Computed values

GGA-PBEsol gives GeSi5 in I-4m2 (at 2 GPa) (remark: without LO-TO splitting) a maximum zone-center phonon frequency (no LO-TO splitting) of 507 cm⁻¹.
LDA gives orthorhombic PbBr2 in #64 (remark: doubtful: a label or description may not fit the structure that was computed; without LO-TO splitting) a maximum zone-center phonon frequency (no LO-TO splitting) of 155 cm⁻¹.
PBE+D3(BJ) gives In2PBr in Pmn21 (+1.5% uniaxial strain along [100]) an E(ε) − E(0) of 1.066 meV/atom and an axial stress under uniaxial loading (tensile positive) of 0.763 GPa.
LDA gives rhombohedral ZrTi4Nb3N8 in #160 (+2% uniaxial strain along [0001]) a unit cell dimension a of 3.005 Å, a lattice parameter c of 60.93 Å, a ρ of 7.042 g/cm³, a mean nearest-neighbour distance of 2.127 Å, a shortest N–X distance (X in the first shell) of 2.087 Å and a longest N bond length in the first coordination shell of 2.238 Å.
r2SCAN+rVV10 predicts that Sr2NbRuO6 in I4/m has a magnetic moment per atom of 0.1 μB per atom.
LDA predicts that orthorhombic NbTaSi4 in #22 has a computed energy gap of 0.0 eV.
GGA-PBE gives t-HfO2 (at 5 GPa) (remark: doubtful) a static k value of 68. In experiments on HfO2 (phase not stated) at ambient pressure, the static permittivity is 25 (298 K).
PW91 gives monoclinic Ta2WTiO8 in #6 an average volume per atom of 12 A^3/atom.
HSE06@PBE predicts that a nanosheet of Hf2Pt2Se3S5 (+0.75% biaxial strain in its plane) has a valence band maximum below the vacuum level of 6.2 eV.
GGA-PBEsol predicts that a nanosheet of SnGeS2Se2 (+1% uniaxial strain along a shortest lattice vector) has an E(ε) − E(0) of 0.730 meV/atom and a 2D uniaxial stress σ (positive in tension) of 0.645 N/m.
GGA-PBEsol predicts that hexagonal NaSr2AsCl2 in #187 (remark: doubtful: the cell is unstable against strain in DFT) has a C11 of 51.16 GPa, a C12 of 23.60 GPa, a C13 of 9.11 GPa, a C33 of 62.42 GPa and a C44 of -7.23 GPa.
GGA-PBEsol predicts that zinc-blende GaSb in F-43m has a ρ of 5.572 g/cm³, a mean nearest-neighbour distance of 2.646 Å, a unit cell dimension a of 6.111 Å and a mean distance between the antimony site and the 4 closest atoms of 2.646 Å. When it is measured, the density is 5610 kg/m³ (zincblende, 298 K) and a = 6.096 Å (zincblende, 300 K).